Simulation summary

[r2SCAN] Bi5Sb3 (bismuth antimonide) (R3m), P = 4.5 GPa: lattice constant a = 8.785 Å, lattice constant c = 11.27 Å, density = 9.323 g/cm³, mean distance to the nearest neighbour = 2.974 Å, shortest distance from Sb to its first shell of neighbours = 2.968 Å, longest distance from Sb to its first shell of neighbours = 2.971 Å
[PBE+U] Ag4VMn3O8 (P2/m): lattice constant a = 5.591 Å, lattice constant b = 5.994 Å, lattice constant c = 6.411 Å, β of the conventional cell = 103.1 °
[LDA] YAl3O6 (yttrium aluminum oxide) (R3): lattice constant a = 4.979 Å, lattice constant c = 13.03 Å, density = 4.733 g/cm³, mean distance to the nearest neighbour = 1.888 Å, shortest distance from Y to its first shell of neighbours = 2.132 Å, longest distance from Y to its first shell of neighbours = 2.132 Å
[PBEsol] Mo3Ru3P2 (molybdenum ruthenium phosphide) (Pm), P = 2 GPa: lattice constant a = 5.040 Å, lattice constant b = 2.954 Å, lattice constant c = 7.484 Å, density = 9.734 g/cm³, mean distance to the nearest neighbour = 2.420 Å, shortest distance from Ru to its first shell of neighbours = 2.300 Å
[PBE] Pt8In2As (platinum indium arsenide) (P4/mmm): lattice constant a = 4.041 Å, lattice constant c = 11.29 Å, density = 16.81 g/cm³, mean distance to the nearest neighbour = 2.716 Å [experiment: a = 3.987, c = 11.113 Å (powder diffraction)]
[r2SCAN] TiHf2GeO8 (Cm): lattice constant a = 12.54 Å, lattice constant b = 3.847 Å, lattice constant c = 6.729 Å, density = 6.478 g/cm³, mean distance to the nearest neighbour = 1.895 Å, β of the conventional cell = 107.0 °
[PBE] Zn2SSe (P3m1): lattice constant a = 3.946 Å, lattice constant c = 6.480 Å, density = 4.596 g/cm³, mean distance to the nearest neighbour = 2.390 Å, shortest distance from Se to its first shell of neighbours = 2.450 Å, longest distance from Se to its first shell of neighbours = 2.487 Å
[r2SCAN] RuPdGe2 (ruthenium palladium germanide) (Pmn21), (100)-plane biaxial strain: +1.5%: lattice constant a = 3.184 Å, lattice constant b = 5.839 Å, lattice constant c = 6.675 Å, density = 9.439 g/cm³, mean distance to the nearest neighbour = 2.489 Å, shortest distance from Pd to its first shell of neighbours = 2.466 Å
[LDA] GeSi3 (P2/m): lattice constant a = 6.669 Å, lattice constant b = 3.857 Å, lattice constant c = 6.671 Å, density = 3.220 g/cm³, mean distance to the nearest neighbour = 2.345 Å, β of the conventional cell = 109.4 °
[PBEsol] Nb2CrMnP2 (niobium chromium manganese phosphide) (Pmn21): lattice constant a = 3.501 Å, lattice constant b = 6.183 Å, lattice constant c = 7.221 Å, density = 7.535 g/cm³, mean distance to the nearest neighbour = 2.383 Å, shortest distance from Mn to its first shell of neighbours = 2.290 Å
[LDA] In2Al5 intermetallic (C2/m), (100)-plane biaxial strain: +1%: lattice constant a = 8.856 Å, lattice constant b = 2.995 Å, lattice constant c = 10.06 Å, density = 4.552 g/cm³, mean distance to the nearest neighbour = 2.767 Å, shortest distance from Al to its first shell of neighbours = 2.704 Å
[PBEsol] HfMoN2 (hafnium molybdenum nitride) (P3m1), (0001)-plane biaxial strain: -0.8%: lattice constant a = 2.915 Å, lattice constant c = 17.24 Å, density = 11.88 g/cm³, mean distance to the nearest neighbour = 2.202 Å, shortest distance from Mo to its first shell of neighbours = 2.181 Å, longest distance from Mo to its first shell of neighbours = 2.189 Å
[PBEsol] Ga2AlP3 (gallium aluminum phosphide) (Cm): lattice constant a = 16.79 Å, lattice constant b = 3.855 Å, lattice constant c = 7.708 Å, density = 3.548 g/cm³, mean distance to the nearest neighbour = 2.358 Å, β of the conventional cell = 103.3 °
[PBEsol] HfSi2N4 (R3m): lattice constant a = 5.746 Å, lattice constant c = 14.78 Å, density = 6.854 g/cm³, mean distance to the nearest neighbour = 1.867 Å, shortest distance from Hf to its first shell of neighbours = 1.982 Å, longest distance from Hf to its first shell of neighbours = 2.123 Å
[PBE] BaTiO3 (barium titanium oxide) (Amm2), uniaxially strained by +2% along [010]: lattice constant a = 3.945 Å, lattice constant b = 5.924 Å, lattice constant c = 5.900 Å, density = 5.617 g/cm³, mean distance to the nearest neighbour = 2.059 Å, shortest distance from Ba to its first shell of neighbours = 2.777 Å [experiment: BaTiO3 (Amm2): a = 3.984, b = 5.674, c = 5.692 Å (diffraction, on the paper's own axes); unstrained BaTiO3 (P4mm): density 6012 kg/m³, or 6.012 g/cm³]
[PBE] Tm2Mn3Rh9As7 (P-6): lattice constant a = 10.01 Å, lattice constant c = 3.850 Å